First-principles data

Q: What does r2SCAN give for Ba2EuCu6Al3 (C2/m)?
A: The volume is 22.0 Å³ per atom.

Task: estimate the r2SCAN result for GdPd2Ge2 (Fmmm, No. 69).
Answer: volume 18.4 Å³ per atom

Q: What does PET-MAD-S 1.6 (machine-learned potential) give for Pb3STeSe (C2)?
A: The volume is 30.5 Å³ per atom.

Task: estimate the PET-OMat-S (machine-learned potential) result for HfZr5Fe8In2 (C2/m, No. 12).
Answer: volume 15.5 Å³ per atom

Q: What does PET-OMAD-S (machine-learned potential) give for Ba2Al (C2/m, No. 12)?
A: The volume is 45.0 Å³ per atom.

Q: What does HSE06 give for CdBeHg2Te4 (I-42m, No. 121)?
A: The volume is 31.5 Å³ per atom.

Q: What does r2SCAN give for TiAuAl (P63/mmc)?
A: The volume is 16.2 Å³ per atom.

As measured, VSn2 (Fddd) has a volume of 20.24 Å³/atom (diffraction).
Q: What does MACE-MPA-0 (machine-learned potential) give for VSn2 (P6222, No. 180)?
A: The volume is 19.9 Å³ per atom.

Q: What does PBEsol give for RbNbS3 (Cmc21, No. 36)?
A: The volume is 25.1 Å³ per atom.

Q: What does PBEsol give for Pb5S2Se3 (Immm)?
A: The volume is 27.3 Å³ per atom.

Task: estimate the PBEsol result for TaTiMn4Al2 (P4/mmm).
Answer: volume 12.8 Å³ per atom

Q: What does r2SCAN give for Y4Po3Te (Pm-3m, No. 221)?
A: The volume is 31.2 Å³ per atom.